When cubic Co3AgC (Pm-3m) is calculated with MACE-MPA-0 (machine-learned potential), the K0 is 183 GPa.
When rhombohedral ScAlO3 (R3c) is calculated with PET-OMAD-S (machine-learned potential), the K0 is 185 GPa. When ScAlO3 (Pnma) is measured, the bulk modulus is 218 GPa (isothermal equation of state from diffraction to 5.2 GPa).